We ran r2SCAN on intermetallic WMo₂ (I4/mmm) and found that its near-Fermi-level density of states (DOS, window half-width ≈ 0.2 eV) is 0.525 states/eV per atom.
In experiments on unstrained K2NiF4 (K2NiF4 type, I4/mmm), the ordered moment is 2 μB (for Ni). We ran PBE on K2NiF4 (I4/mmm) (+3% shear strain between [100] and [001]) and found that its highest spin magnetic moment among all atomic sites is 1.593 Bohr magnetons, its E_strained − E_unstrained is 0.765 meV per atom and its stress in shear is 0.522 GPa.
We ran MACE-MPA-0 (machine-learned potential) on Al₆N₅P (Cm) (ε_biax = -1% in the (001) plane) and found that its average volume per atom is 12.0 Å3/atom.
We ran PBEsol on CaCuOS (Pmmm) (under 15 GPa pressure) and found that its average volume per atom is 13.9 Å3/atom.
We ran PBE on ordered Hf₀.₅Ti₀.₅V₂H₄ (I4̄) and found that its average volume per atom is 7.9 Å3/atom.
We ran r2SCAN+D4 on Bi₅Sb₃ (bismuth antimonide) (R3m) (ε_[112̄0] = -1.6%, uniaxial) and found that its calculated E_g is 0.00 eV.
We ran mBJ on MgI2 (R-3m) and found that its calculated E_g is 4.24 eV.
We ran PBEsol on La₄YLuO₉ (lanthanum yttrium lutetium oxide) (Cm) (ε_biax = +1% in the (100) plane) and found that its E_strained − E_unstrained is 0.888 meV per atom and its ⟨σ_∥⟩ (tension positive) is 1.073 GPa.
We ran GFN1-xTB (tight binding) on ordered Ga₀.₇₅Al₀.₂₅N (Pm) and found that its average volume per atom is 12.8 Å3/atom.
We ran r2SCAN+rVV10 on 4H-zinc sulphide (remark: doubtful: it includes the strain energy of another functional's geometry) and found that its energy relative to the R3m (form 1) phase is -0.070 meV per atom.
We ran WC on ZnSnSSe (Amm2) (under 6 GPa pressure) and found that its near-Fermi-level density of states (DOS, window half-width ≈ 0.2 eV) is 0.243 states/eV per atom and its mean magnitude of the group velocity on the Fermi surface is 5.060 10⁵ m/s.
When ZrCo3B2 (P6/mmm) is measured, the volume is 10.39 Å³/atom (diffraction). We ran PBE on ZrCo₃B₂ (zirconium cobalt boride) (P6/mmm) and found that its average volume per atom is 10.3 Å3/atom.
We ran r2SCAN on sodium lanthanum titanate (Imm2) (remark: doubtful) and found that its hole effective mass (harmonic mean over directions) is 1.818 m_e.
When Hf₂AuCuSi₄ (hafnium gold copper silicide) (P4̄m2) is calculated with PBE (remark: doubtful: it includes the strain energy of another functional's geometry), the formation energy is -0.40 eV/atom.
When TiO2 (Pbca) is measured, the band gap is 3.2 eV (brookite). We ran HSEsol on brookite TiO2 (Pbca) and found that its calculated E_g is 3.81 eV.
As measured, Mo (Im-3m) has a bulk modulus of 260.7 GPa (ultrasonic interferometry). When bcc molybdenum is calculated with AM05, the bulk elastic modulus is 288 GPa.
When Sc₂GaAl₃N₆ (scandium gallium aluminum nitride) (Cm) is calculated with LDA, the calculated direct gap E_g,dir is 1.580 eV.
We ran r2SCAN on tetragonal zirconium oxysulfide (ε_[110] = +3%, uniaxial) and found that its hole effective mass (harmonic mean over directions) is 0.521 m_e, its E_strained − E_unstrained is 9.114 meV per atom and its uniaxial stress (tension positive) is 6.959 GPa.
When ordered Sn₀.₈Ge₀.₂SSe (P3m1) (ε_biax = -3% in the (0001) plane) is calculated with PET-OMat-S+D3(BJ) (machine-learned potential), the E_strained − E_unstrained is 18.41 meV per atom and the ⟨σ_∥⟩ (tension positive) is -4.327 GPa.
We ran vdW-DF-C09 on SbInSe₂Te (R3m) and found that its formation energy is -0.32 eV/atom.
When Ge₂VSbTe₅ (P3m1) (ε_biax = +0.8% in the (0001) plane) is calculated with rev-vdW-DF2, the calculated E_g is 0.00 eV.
We ran PET-OMat-S (machine-learned potential) on Ta₃Co₃Ge₂Si (P6̄) and found that its G_H is 85.82 GPa, its Young's modulus E in the Hill approximation is 225.8 GPa, its C11 is 301.9 GPa, its C12 is 138.8 GPa, its C13 is 170.6 GPa and its C33 is 274.6 GPa.
We ran PBEsol on Ti3NbN4 (R-3m) (+3% biaxial strain in the (0001) plane) and found that its near-Fermi-level density of states (DOS, window half-width ≈ 0.4 eV) is 0.443 states/eV per atom, its E_strained − E_unstrained is 27.24 meV per atom and its ⟨σ_∥⟩ (tension positive) is 14.49 GPa.
When ordered Mg₀.₅Zn₀.₅O (R3̄m) (ε_biax = +1% in the (0001) plane) is calculated with PBE, the out-of-plane strain ε_⊥ for the (0001) orientation is -0.571 %.